Calculated properties

Formula & Symmetry & Theory & Remark & ΔH$_f$ [eV per atom] & observed \\
\hline
ordered Ta$_{1.5}$Nb$_{0.5}$O$_3$ & P$\bar{1}$ & r2SCAN & - & -2.64 & - \\
ordered Sn$_{0.5}$Ge$_{0.5}$ & Cm & PBEsol & - & 0.05 & - \\
ordered Sc$_2$In$_{0.5}$Al$_{0.25}$Ga$_{0.25}$ & Imm2 & r2SCAN+SOC & doubtful: it includes the strain energy of another functional's geometry & -0.47 & - \\
CdZn2S3 & Cmc21 & MS1 & - & -0.74 & - \\
TiNb2Ge6 & C222 & MACE-MPA-0 (machine-learned potential) & - & -0.38 & - \\
ordered PbS$_{0.25}$Te$_{0.25}$Se$_{0.5}$ & P2$_1$/m & PET-OMAD-S (machine-learned potential) & - & -0.48 & - \\
CaGa$_3$Zn & I$\bar{4}$m2 & HSE06 & doubtful: it includes the strain energy of another functional's geometry & -0.39 & - \\
AgLiK2Rb2As2 & P-1, no. 2 & MACE-MPA-0 (machine-learned potential) & - & -0.42 & - \\
GeIrSr$_2$ & R3m & r2SCAN+rVV10+SOC & doubtful: it includes the strain energy of another functional's geometry & -0.51 & - \\
Y2Au2SiGe & Cm & SCAN+rVV10 & - & -1.09 & - \\
ordered In$_{0.5}$Ga$_{2.5}$AlNP$_3$ & Cm & r2SCAN & - & -0.37 & - \\
CoFe$_{14}$Ni & I4/mmm & rSCAN & - & -0.06 & - \\
Pt$_3$Zr$_5$ & P$\bar{4}$m2 & r2SCAN & - & -0.81 & - \\
AlAu$_3$Mn$_2$ & P4mm & HSE06 & doubtful: it includes the strain energy of another functional's geometry & -0.35 & - \\
CuAu-type CuInS$_2$ & - & WC & - & -0.52 & CuInS2 (I-42d): formation enthalpy = -222 kJ/mol (give or take 0.034, from 902 to 1,110 K, by Knudsen-cell mass spectrometry) \\
GeMn$_2$SiSr & Cmcm & SevenNet-l3i5 (machine-learned potential) & doubtful: it relaxed to a cell whose proportions differ from the given one's by over 8% & -0.35 & - \\
AgCu$_2$SSe$_3$Ta & Cm & PET-OMat-S+D3(BJ) (machine-learned potential) & - & -0.43 & - \\
SrMgAg & Pnma & vdW-DF-cx & - & -0.28 & - \\
AlMoTiW & F$\bar{4}$3m & r2SCAN & - & -0.16 & - \\
BaCaCdAsBi & Cmc21 & r2SCAN & - & -1.04 & - \\
Ba4AsSe2 & Cmcm & PBEsol & - & -1.52 & - \\
CdSn$_3$Te$_4$ & P4/mmm & r2SCAN & - & -0.29 & - \\
BaSbO3 & C2/m & LDA & - & -2.45 & - \\
Fe$_5$GaTi$_4$ & P4/mmm & PBEsol & - & -0.44 & - \\
SrCaAg2 & P4/mmm & PBEsol & - & -0.26 & - \\
ordered Mg$_{0.5}$Cd$_{1.5}$Cu$_3$Ga & P3m1 & HSE06 & doubtful: it includes the strain energy of another functional's geometry & -0.15 & - \\
ordered Zr$_{0.25}$Ti$_{0.75}$V$_2$N & I4mm & SG4 & - & -0.93 & - \\
GaLa$_3$Se$_4$Y$_2$ & Cm & r2SCAN & doubtful: it includes the strain energy of another functional's geometry & -1.90 & - \\
La3YRu4Pb4Si4 & Cm & PET-OMat-S (machine-learned potential) & - & -0.62 & - \\
TiCoNi2Al2 & Cmmm & PET-OMat-S (machine-learned potential) & - & -0.57 & - \\
La4Ir8Si3Ge5 & C2 & PBEsol & - & -0.91 & - \\
Mo$_2$Ni$_3$Pt$_4$ & C2/m & MACE-MPA-0 (machine-learned potential) & - & -0.24 & - \\